Simulation summary

compound  space group  system  measured  method  remark  result
Na3Ba3As2Bi  P-62m  (10-10) surface, 21.2 Å film  -  PBEsol  -  electron affinity 1.8 eV
CaInB2O6  R-3, rhombohedral  -  -  HSE06  -  near-Fermi-level density of states (DOS, window half-width ≈ 0.4 eV) 0.334 states/eV per atom
SrPdSb  I41md  Ca substituting for Sr, 1 in 10  -  vdW-DF-cx  doubtful: it includes the strain energy of another functional's geometry  substitution energy 0.3 eV
WMo2ReSe8  Pm, monoclinic  2D sheet, 1 monolayer  -  r2SCAN+D3(BJ)  -  energy of cleavage 0.5 J m-2
ordered InP0.4Sb0.6  Cm, monoclinic  neutral v_P (site 2 of 2), pure-element reservoirs, 40-atom supercell  -  PET-OMat-S (machine-learned potential)  -  formation energy E_f 1.8 eV
NaYTl2Cl6  R-3  -  -  r2SCAN  -  formation enthalpy -2.0 eV/atom
SrNiCu2  R-3m, rhombohedral  (10-10) facet, 7.1 Å thick film  -  HSE06  -  computed E_g 0.0 eV
ordered CdS0.4Se0.6  R3m, rhombohedral  (11-20) facet, 8.5 Å thick film  -  HISS  -  ionisation energy 6.7 eV
MgZrNi2Bi2  I-42d, tetragonal  -  -  r2SCAN  -  volume 20 Å3/atom
Ba2CuO3  Immm, orthorhombic  Nb_Cu, substitution level 1/5  -  r2SCAN  -  substitution energy -3.5 eV
Ti4P3  I-43d, cubic  -  a = 7.425 Å (cubic)  r2SCAN  -  a-axis lattice constant 7.411 angstrom
HfTiNiSi3  Amm2, orthorhombic  -  -  MACE-MPA-0 (machine-learned potential)  -  G_Hill 61.78 GPa; E_Hill 159.9 GPa; isotropic Poisson ratio (VRH) 0.294; polycrystalline longitudinal sound velocity 5.563 km s⁻¹; shear sound speed (polycrystalline) 3.002 km s⁻¹; Debye temperature from elastic constants 405.4 K
Na2LiTlCl6  R3  neutral Cl vacancy (site 1 of 2), 40-atom cell, from the pure elements  -  PBEsol  -  formation energy E_f 1.8 eV
LiSrP  P-6m2  La substituting for Sr, 1 in 8  -  PBEsol  -  total magnetic moment per cell 0.926 μB; maximum spin magnetic moment on a single atom 0.086 μB
Ag3GaAl2  Pmmn, orthorhombic  (010) facet, 17.5 Å thick film  -  LDA  doubtful  near-Fermi-level density of states (DOS, window half-width ≈ 0.2 eV) 0.247 states/eV per atom
Ti2Ir9Ni  P4/mmm, tetragonal  neutral H_i, pure-element reservoirs, 48-atom supercell  -  HSE06  doubtful: it includes the strain energy of another functional's geometry  formation energy E_f 0.0 eV
Ga5NPAs3  Imm2  (100) surface, 7.6 Å film  -  HSE06  -  mean NN distance 2.255 angstrom; film thickness measured between the outermost atomic centers 7.048 angstrom; smallest interatomic separation 1.912 angstrom
BaPbCa2SbBiS  I4mm, tetragonal  -  -  B1WC  doubtful: it includes the strain energy of another functional's geometry  E_mix (ref. Ba2Ca2SbBiS and Pb2Ca2SbBiS, both I4mm) -13.09 meV/atom
Hf3Zr4N7  R3, rhombohedral  neutral v_Zr (site 2 of 2), pure-element reservoirs, 28-atom supercell  -  r2SCAN+rVV10  doubtful: it includes the strain energy of another functional's geometry  formation energy E_f 2.2 eV
MoSiC2  R3m, rhombohedral  (11-20) facet, 9.3 Å thick film  -  PBEsol  -  surface energy γ 2.1 J m-2
V2Al  I4/mmm, tetragonal  neutral B_i, 27-atom supercell  -  vdW-DF-cx  -  near-Fermi-level density of states (DOS, window half-width ≈ 0.4 eV) 0.882 states/eV per atom
Co2FeSi  Pm-3m, cubic  -  -  HSE06  -  computed E_g 0.0 eV
YZr2Pd9  P4/mmm  neutral Pd vacancy (site 2 of 4), 24-atom cell  -  HSE06  -  near-Fermi-level density of states (DOS, window half-width ≈ 0.4 eV) 0.111 states/eV per atom
Nb2PdSi2  P4/mbm, tetragonal  Hf_Nb, substitution level 1/12  -  PBEsol  -  substitution energy -0.6 eV
ordered Cd2Zr0.75Ti0.25O4  P2, monoclinic  -  -  LDA  doubtful: it includes the strain energy of another functional's geometry  formation enthalpy -2.3 eV/atom
ScTi2Co3  P4/mmm, tetragonal  Fe_Co (13-fold site), substitution level 1/12  -  PBEsol  -  near-Fermi-level density of states (DOS, window half-width ≈ 0.4 eV) 0.907 states/eV per atom; degree of spin polarisation around E_F 9.06 %; total magnetic moment per cell 4.909 μB; maximum spin magnetic moment on a single atom 0.607 μB
PtAu2  I4/mmm, tetragonal  neutral Au_i, 27-atom supercell  -  r2SCAN  -  largest displacement magnitude among host-lattice atoms 3.427 angstrom
ordered InAs0.2Sb0.8  R-3m, rhombohedral  -  -  PBEsol  -  formation enthalpy 0.0 eV/atom
β-tellurium trioxide  -  (10-10) facet, 7.2 Å thick film  bulk TeO3 (VF3-type rhombohedral (phase I, beta-TeO3), R-3c): band gap = 3.25 eV (powder)  HISS  -  computed E_g 3.2 eV
Li2TlAsS4  I-42m  (100) surface, 13.2 Å film  -  HSE06  -  ionisation energy 6.5 eV
HfNi6Sn  P4/mmm, tetragonal  Ga_Sn, substitution level 1/4  -  rev-vdW-DF2  doubtful: the average over energy may be far from the value at the Fermi level itself, and can even change the other way  near-Fermi-level density of states (DOS, window half-width ≈ 0.4 eV) 0.650 states/eV per atom
Sc3C  Immm, orthorhombic  -  -  HSEsol  -  computed E_g 0.0 eV